Ba₂PbP₂ in Cmc2₁, No. 36
functional: PET-OMat-S (machine-learned potential)
B_0: 31 GPa

hexagonal GaP, +4.5% isotropic strain within the (112̄0) plane
functional: PET-MAD-S 1.6 (machine-learned potential)
remark: without LO-TO splitting
highest Γ-point phonon frequency: 337 cm-1
observed: unstrained GaP (zinc blende, F-43m): highest zone-centre phonon 367 cm⁻¹ (Raman spectroscopy)

ordered Hf₀.₂₅Zr₀.₇₅Se₂ in P3̄m1, No. 164, +1.5% isotropic strain within the (0001) plane
functional: HSEsol
calculated energy gap: 0.7 eV

FeCo₆Pt in P4/mmm, No. 123, -1.5% isotropic strain within the (110) plane
functional: DFT-PBE
DOS near E_F (about ±0.2 eV): 1.162 states/eV per atom
degree of spin polarisation around E_F: -63.00 %
largest atomic spin magnetic moment: 2.528 μ_B

Ru₃Cu₄Al₃ in Pm, No. 6
functional: DFT-PBEsol
calculated energy gap: 0.0 eV

Ge₂CO₆ in C222, No. 21, external pressure of 5 GPa
functional: DFT-PBE
electron effective mass: 0.49 m₀

SnGeS4 in Cmmm
functional: DFT-PBE
density ρ: 3.951 g/cm^3
average distance from each atom to its closest neighbor: 2.460 Å
a: 8.551 Å
b: 8.563 Å
lattice parameter c: 3.668 Å
⟨d_NN⟩ (S site, 3-fold coordination): 2.520 Å

Sr₃SiS in P3m1, No. 156
functional: DFT-r2SCAN
calculated energy gap: 0.8 eV

Ga2AlN3 in P3m1, -0.5% biaxial strain in the (0001) plane
functional: HSE06@PBE
calculated min. direct gap: 3.718 eV
observed: Ga2AlN3 (alloy, P63mc): band gap 4.09 eV (film, photoluminescence peak)

Re4S5SeTe2 in P3m1
functional: rev-vdW-DF2
volume per atom: 20 Å3/atom

Na2PtC2 in P-3m1
functional: DFT-PBE
elastic modulus C33: 440.2 GPa
elastic modulus C44: 8.18 GPa
Poisson's ratio from the Hill-averaged bulk and shear moduli: 0.296

Cs₂TlMnCl₆ in Fm3̄m, No. 225
functional: DFT-PBEsol
remark: doubtful
largest atomic spin magnetic moment: 3.686 μ_B

CoZnO₂ in P3m1, No. 156, -2.4% isotropic strain within the (0001) plane
functional: DFT-PBEsol
out-of-plane strain ε_⊥ for the (0001) orientation: 2.436 %

Cr₂GeO₅ in Cmc2₁, No. 36
functional: DFT-r2SCAN
net magnetization: 0.8 Bohr magnetons per atom

YCd3 in Fm-3m, at 1 GPa
functional: PET-OMat-S (machine-learned potential)
lowest zone-center optical phonon frequency (negative if imaginary): 96.51 cm-1

ordered Mg₀.₄Cd₀.₄Hg₀.₂Se in P3m1, No. 156, -1.5% isotropic strain within the (112̄0) plane
functional: DFT-PBE
E_strained − E_unstrained: 2.662 meV per atom
average in-plane stress (tensile positive): -0.907 GPa

InAl4P2As3 in R3m, +1% uniaxial strain along [0001]
functional: PBE+D3(BJ)
electron effective mass: 0.36 m₀

In3P2As in Pmm2, +2% biaxial strain in the (001) plane, other dimensions held
functional: DFT-r2SCAN
E_strained − E_unstrained: 9.159 meV per atom
average in-plane stress (tensile positive): 2.645 GPa

Ga₃PAs₂ in I4̄m2, No. 119
functional: GW (G₀W₀@PBE)
calculated energy gap: 1.8 eV

wurtzite InAs in P63mc, +2% uniaxial strain along [1-100]
functional: DFT-PBE
lowest zone-center optical phonon frequency (negative if imaginary): 38.76 cm-1

ScTaO2Te2 in P3m1
functional: DFT-PBE
remark: doubtful: it includes the strain energy of another functional's geometry
formation energy from the elements: -1.5 eV atom⁻¹

PdSeS in Pca2₁, No. 29, [010]–[001] shear strain: +3.38%
functional: DFT-PBEsol
E_strained − E_unstrained: 0.410 meV per atom
τ: 0.197 GPa

Ga2AlNAs2 in I-4m2
functional: DFT-PBE
volume per atom: 19 Å3/atom

K₃Cl₂Br in I4/mmm, No. 139
functional: PET-OMAD-S (machine-learned potential)
formation energy from the elements: -1.9 eV atom⁻¹

ordered InSe₀.₅S₀.₅ in R3m, No. 160
functional: HSE06@PBE
calculated energy gap: 1.0 eV

Sn₂SeO₃ in R3̄m, No. 166
functional: WC
volume per atom: 17 Å3/atom

ScZrGa₂ in Pmmm, No. 47, -2% isotropic strain within the (001) plane
functional: DFT-PBEsol
largest Sc–ligand distance in the first coordination shell: 3.099 Å
out-of-plane strain ε_⊥ for the (001) orientation: 2.364 %

NaBiV2O7 in C2
functional: DFT-PBEsol
formation energy from the elements: -2.2 eV atom⁻¹

ordered Ba₀.₅Ca₀.₅ZrO₃ in P4/mmm, No. 123
functional: PET-OMat-S+D3(BJ) (machine-learned potential)
elastic modulus C44: 54.87 GPa

ordered Cd₀.₅Zn₀.₅O in R3m, No. 160, -1% isotropic strain within the (0001) plane
functional: DFT-PBE
out-of-plane strain ε_⊥ for the (0001) orientation: 0.833 %

Zr2Sn2SSe7 in Cm, -1.5% biaxial strain in the (100) plane
functional: PBE+D3(BJ)
a: 24.88 Å
b: 3.690 Å
lattice parameter c: 6.581 Å
density ρ: 5.685 g/cm^3
average distance from each atom to its closest neighbor: 2.654 Å
shortest bond length from S to its first coordination sphere: 2.499 Å

AlBN2 in R3m, +2% biaxial strain in the (0001) plane
functional: GW (G₀W₀@PBE)
calculated energy gap: 4.7 eV